* AlB2-type NbB2 (space group P6/mmm), Ga substituting for Nb, 12.5% Ga: r2SCAN density of states within about 0.4 eV of the Fermi level 0.351 states/eV per atom
* barium silver selenide Ba2Ag2Se3 (space group P-1, triclinic), neutral Se vacancy (3-fold site), relative to the pure elements, supercell of 28 atoms: HSE06 (remark: doubtful: it includes the strain energy of another functional's geometry) formation energy 3.20 eV
* V2OH4 (space group C2/m): PET-OMat-S (machine-learned potential) shear modulus (Hill average) 37.86 GPa, Young's modulus (Hill average) 96.97 GPa, highest zone-centre vibration of the computed cell 1264 cm⁻¹, Poisson's ratio (Hill average) 0.281, longitudinal speed of sound in a polycrystal 6.003 km/s, transverse speed of sound in a polycrystal 3.314 km/s
* In3Al2N5 (space group R-3m), neutral N vacancy (site 1 of 3), 70-atom cell, from the pure elements: r2SCAN+SOC formation energy 3.13 eV
* yttrium tantalum oxide YTaO4 (space group I41md, tetragonal), (110) face, 12.2 Å thick layer: vdW-DF-cx computed smallest direct gap 3.493 eV [expt.: bulk YTaO4 (C2/c): band gap 5.0 eV (transmittance)]
* URuGa intermetallic (space group P-62m, hexagonal): BEEF-vdW density of states within about 0.2 eV of the Fermi level 1.660 states/eV per atom, spin polarisation near the Fermi level 49.39 %, largest spin moment on one atom 1.843 μB
* yttrium manganese silicide YMnSi (space group Pnma, orthorhombic), neutral Y vacancy, calculated in a cell of 24 atoms: PBEsol density of states within about 0.4 eV of the Fermi level 0.829 states/eV per atom, spin polarisation near the Fermi level 2.01 %, net spin moment of the cell 0.524 μB, largest spin moment on one atom 2.969 μB
* lithium palladium iodide Li2PdI6, Mg incorporated on the Li sublattice in a sheet, 1 out of 8: r2SCAN work function 5.61 eV